DFT results

r²SCAN+rVV10, from the Fermi surface predicts that intermetallic Zn$_{3}$In (space group Cmcm, orthorhombic) has a directionally averaged Drude plasma energy of 8.39 eV. r2SCAN predicts that the (221) surface of Ti3Ge (space group Cmcm) has a work function φ of 4.01 eV. r2SCAN gives scandium hafnium carbide (ScHf$_{3}$C$_{4}$) (space group Cmmm, orthorhombic) an atomic volume of 12.5 Å^3/atom. r²SCAN+rVV10 gives intermetallic NaBaHgBi (space group F-43m, cubic) an atomic volume of 32.9 Å^3/atom. Boltzmann equation in r²SCAN+U gives Co3Mn7O11 (space group P21) (temperature: 300) an average phonon linewidth-to-frequency ratio at 300 K from the Boltzmann transport equation with r2SCAN+U of 2.58 % and a proportion of κ$_{lat}$ due to intermode phonon tunnelling at 300 K (Boltzmann transport, r²SCAN+U) of 18.37 %. r²SCAN+U, for one domain at 0 K gives yttrium orthoferrite (YFeO$_{3}$) (space group R3c, rhombohedral) an absolute value of the piezoelectric charge constant d$_{33}$ along the c axis of 21.7 pC/N. r²SCAN+U predicts that vanadium dioxyfluoride (VO$_{2}$F) (space group Pbam, orthorhombic) has a D$_{calc}$ of 3.11 g/cm³ and an energy above the convex hull of competing phases of 54 meV/atom. r2SCAN gives intermetallic Ta$_{9}$WRe$_{3}$Ru$_{2}$ (space group I4mm, tetragonal) a formation enthalpy of -0.38 eV/atom. r2SCAN gives Al$_{3}$LiGeSb$_{2}$ (space group Imm2, orthorhombic) (temperature: 300, carriers: holes, doping: 19) an effective POP energy of 36 meV and a longitudinal modulus C$_{L}$ as entered in AMSET of 108 GPa. r²SCAN+rVV10 gives CaSn4Te5 (space group P4/nmm) a formation enthalpy of -0.60 eV/atom. Measurements on RuP4 (P-1) find a volume of 15.44 Å³/atom (diffraction). r2SCAN gives ruthenium tetraphosphide (RuP$_{4}$) (space group P4$_{1}$2$_{1}$2, tetragonal) an atomic volume of 15.5 Å^3/atom. PBEsol gives intermetallic CaCo$_{4}$ (space group I4/mmm, tetragonal) a ρ$_{el}$-ph (T = 300 K, lowest-resistivity direction) of 7.75 micro-ohm cm, a mean spin polarization of the phonon-limited electrical conductivity of 90 %, a magnitude of the mean phonon-limited current spin polarization of 90 % and a max. current spin polarization P$_{max}$ over all directions (e–ph scattering only) of 95 %. r²SCAN+rVV10 predicts that CaNbO3 (space group Pnma) has an atomic volume of 12.1 Å^3/atom. HSE06 predicts that lanthanum bismuth oxide (La$_{3}$BiO$_{7}$) (space group Cmcm, orthorhombic) has a formation enthalpy of -2.75 eV/atom. an optimally tuned hybrid (PBE-based, with a spin-orbit correction) gives Al$_{2}$ZnGeN$_{4}$ (space group I-42m, tetragonal) a calculated direct–fundamental bandgap difference (optimally tuned hybrid functional) of 0.00 eV. strained cells' levels (r²SCAN, without spin-orbit coupling) predicts that InGaTe2 (space group Pm) has a conduction-band deformation potential of 2.7 eV. strained cells' stresses (r²SCAN+rVV10) gives In$_{3}$AsSe$_{3}$ (space group Cm, monoclinic) a longitudinal modulus C$_{L}$ as entered in AMSET of 56 GPa. r2SCAN gives the pyrite-type nickel diphosphide (111) surface (NM calculation) a work function φ of 5.09 eV. r2SCAN gives Ti$_{4}$C$_{2}$N (space group Cmmm, orthorhombic) a D$_{calc}$ of 4.85 g/cm³, an energy above the convex hull of competing phases of 47 meV/atom, an atomisation energy per atom of 6.74 eV/atom and an electronic DOS g(E$_{F}$) of 0.36 per eV per atom. r²SCAN+rVV10 predicts that bismuth arsenide (Bi$_{13}$As$_{2}$) (space group C2/m, monoclinic) has a formation enthalpy of 0.06 eV/atom. r2SCAN predicts that intermetallic ScZr$_{3}$Ru$_{4}$ (space group Im-3m, cubic) has a D$_{calc}$ of 8.80 g/cm³, an energy above the convex hull of competing phases of -1 meV/atom, an atomisation energy per atom of 6.52 eV/atom and an electronic DOS g(E$_{F}$) of 0.25 per eV per atom. HSE06 with independent particles, at long wavelengths predicts that calcium copper zinc phosphide (Ca$_{2}$CuZn$_{2}$P$_{3}$) (space group P6$_{3}$/mmc, hexagonal) (wavelength: 248) has a long-wavelength refractive index (HSE06-IPA) of 2.99 and a static birefringence Δn (HSE06, IPA) of 0.024. r2SCAN predicts that Mn2Fe3Co4 (space group I4/mmm) has an atomic volume of 11.8 Å^3/atom. r2SCAN gives intermetallic TiNb$_{5}$Sn$_{2}$ (space group P-4m2, tetragonal) a site magnetic moment (max.) of 0.37 μ_B, a volume magnetization μ$_{0M}$ of 0.00 T, a magnitude of the spin polarisation P at the Fermi energy of 0.00 % and an energy change from FM to the most stable non-FM ordering of -12.7 meV per magnetic atom. In experiments on SnSe (Pnma), the band gap is 0.99 eV (orthorhombic (GeS-type, Pnma), single crystal, 20 K, x-polarised optical absorption). HSE06 gives α-tin selenide a calculated band gap E$_{g}$ of 1.19 eV. r²SCAN+rVV10 predicts that spinel cadmium indium selenide has a formation enthalpy of -0.71 eV/atom. HSE06 gives ordered Sn$_{0.5}$Ge$_{0.5}$S (space group Pmn2$_{1}$, orthorhombic) a calculated smallest direct gap of 1.63 eV and a calculated E$_{g}$ (with SOC) of 1.19 eV. a photodiode's simulation (drift-diffusion, with HSE06's gap and AMSET on r²SCAN's bands) gives TlMg2SbO6 (space group R-3) a photodiode 3 dB bandwidth of 19.80 GHz, a η × f$_{3dB}$ of 19.80 GHz, a J$_{sat}$ of 2129.2 A/cm² and a quantum efficiency under 266 nm illumination of 100 %. perturbation theory (r²SCAN) predicts that sulvanite-type copper tantalum telluride (temperature: 600, bands: hse06, carriers: electrons, doping: 19) has a clamped-ion permittivity ε$_{∞}$ used for AMSET transport calculations of 8.4. anisotropic Eliashberg theory in r²SCAN gives Nb4MoSiP2 (space group I4/mcm) (spin-orbit: if heavy) a superconducting transition temperature from anisotropic Eliashberg theory in r2SCAN, including any correction for spin-orbit coupling of 1.3 K. r2SCAN gives thorium osmium antimonide (ThOs$_{4}$Sb$_{12}$) (space group Im-3, cubic) (temperature: 300) a r2SCAN Boltzmann-transport lattice thermal conductivity κ$_{l}$ along the best-conducting direction at 300 K of 0.87 W/m-K, an isotropic average of the lattice thermal conductivity tensor at 300 K without isotopic disorder (phonon Boltzmann equation, r2SCAN meta-GGA) of 0.90 W/m-K, a Γ$_{4ph}$/Γ$_{total}$ of heat-carrying phonons (r2SCAN, 300 K) of 15 %, a phonon MFP at 50% of cumulative κ$_{L}$ at 300 K from the Boltzmann transport equation with r2SCAN of 3.1 nm, a lattice thermal conductivity along the a axis at 300 K from the Boltzmann transport equation with r2SCAN of 0.87 W/m-K and a b-axis lattice thermal conductivity at 300 K from the Boltzmann transport equation with r2SCAN of 0.87 W/m-K. r²SCAN+U predicts that spinel magnesium cobaltite has a bulk modulus B$_{0}$ of 215 GPa.